Calculated properties

1. tetragonal Ge2 Si1 Sn1 [I-42d], (001) biaxial strain, ε = -3%: BLYP (remark: without LO-TO splitting) ω_max(Γ) 352 1/cm
2. YAl2 [Fd-3m]: MACE-MPA-0 (machine-learned potential) (remark: without LO-TO splitting) ω_max(Γ) 317 1/cm
3. rhombohedral germanium dioxide [R32]: PET-OMat-S (machine-learned potential) stiffness matrix element C44 24.95 GPa, Poisson's ratio from the Hill-averaged bulk and shear moduli 0.345, longitudinal wave velocity of the polycrystalline aggregate 4.609 km/s, isotropic aggregate V_S 2.242 km/s, elastic Debye temperature θ_D 279.2 K; vs measured: GeO2 (amorphous, vitreous): Poisson's ratio = 0.197 (298 K); GeO2 (rutile, P42/mnm): longitudinal speed of sound = 8.56 km/s (298 K), transverse speed of sound = 4.902 km/s (293 K, Hill average of single-crystal elastic constants, ultrasonic pulse), Debye temperature = 773.3 K (293 K, from elastic constants, Hill average of single-crystal elastic constants, ultrasonic pulse)
4. hexagonal C7 Si4 Sn1 [P-6]: LDA calculated lowest direct bandgap 0.171 eV
5. rhombohedral Ga4 In1 N5 [R3m], (0001) biaxial strain, ε = +1.5%: r²SCAN calculated lowest direct bandgap 1.104 eV; vs measured: In0.20Ga0.80N (alloy, P63mc): band gap = 2.4 eV (film, 298 K, n-type, corrected for Fermi energy using interpolated electron mass, resonant Raman scattering)
6. cobalt chloride, isolated sheet, +1.2% in-plane biaxial strain: PET-OMat-S (machine-learned potential) strain-induced change in total energy 1.627 meV per atom, mean in-plane stress (σ_xx + σ_yy)/2 (negative in compression) 0.616 N/m
7. trigonal B5 In1 N5 P1 [P3m1]: r²SCAN+rVV10 cell volume per atom 10.5 Å³/atom
8. wurtzite zinc sulfide: GGA-PBEsol cell length a 3.783 Å, c lattice constant 6.212 Å, D_calc 4.203 g cm⁻³, average nearest-neighbor distance 2.320 Å, shortest S nearest-neighbour distance 2.320 Å, longest S bond length in the first coordination shell 2.323 Å; vs measured: a = 3.823, c = 6.261 Å (hexagonal, 299 K), density = 4.09 g/cm³ (wurtzite 2H, X-ray density)
9. monoclinic Hf1 Mo5 N6 [C2/m]: GGA-PBE E_form -0.64 eV atom⁻¹
10. Rb2K2V2O5 [P21/c]: PBE+U maximum atom-resolved spin moment 1.860 Bohr magnetons
11. orthorhombic indium monosulfide: GGA-PBE calculated lowest direct bandgap 1.578 eV; vs measured: smallest direct gap = 2.44 eV (single crystal, 300 K, optical measurements)
12. Pt3Pd5Si8 [Pm]: r²SCAN+rVV10 electronic DOS in a window of about ±0.4 eV centered on the Fermi energy 0.242 states/eV per atom
13. trigonal Re1 S5 Se3 W3 [P3m1]: rev-vdW-DF2 E_form -0.67 eV atom⁻¹
14. monoclinic Cd1 Cl4 Mg1 [C2/m]: r²SCAN+D3(BJ) Hill shear modulus 12.36 GPa, VRH Young's modulus 31.44 GPa
15. hexagonal molybdenum phosphide [P-6m2]: LAK electronic DOS in a window of about ±0.2 eV centered on the Fermi energy 0.360 states/eV per atom, mean magnitude of the group velocity on the Fermi surface 6.474 10⁵ m/s, ħω_p (directional average) 5.448 eV, unscreened plasma energy in the basal plane 5.096 eV, free-carrier plasma energy in the c direction 6.093 eV, ρ × λ (directional average) 11.71 10⁻¹⁶ Ω m²
16. monoclinic Cd1 Hg2 Te3 [C2]: AM05 calculated bandgap 0.38 eV
17. tetragonal tungsten phosphide [I41md], [100] axis strained by +3%, remaining dimensions unchanged: GGA-PBEsol average nearest-neighbor distance 2.476 Å, shortest W nearest-neighbour distance 2.474 Å, longest W bond length in the first coordination shell 2.485 Å
18. triclinic tungsten triselenide [P-1]: GGA-PBEsol cell volume per atom 22.5 Å³/atom
19. hexagonal Pt2 Si3 [P63/mmc]: LAK electronic DOS in a window of about ±0.2 eV centered on the Fermi energy 0.253 states/eV per atom
20. tetragonal Hf1 O8 Sn1 Zr2 [I-4]: GGA-PBEsol cell length a 5.065 Å, c lattice constant 10.43 Å, D_calc 7.542 g cm⁻³, average nearest-neighbor distance 2.032 Å
21. tetragonal Mg1 Te3 [P-421m]: GGA-PBE electron effective mass 0.20 m0
22. rhombohedral Br1 K1 O3 [R3m]: GW (G₀W₀@PBE) calculated lowest direct bandgap 6.599 eV
23. hexagonal Mo2 N3 W1 [P63/mmc]: PW91 electronic DOS in a window of about ±0.4 eV centered on the Fermi energy 0.460 states/eV per atom
24. LaRu3Si2 [P6/mmm]: MACE-MPA-0 (machine-learned potential) cell volume per atom 17.0 Å³/atom; vs measured: LaRu3Si2 (P63/m): volume = 16.55 Å³/atom (diffraction)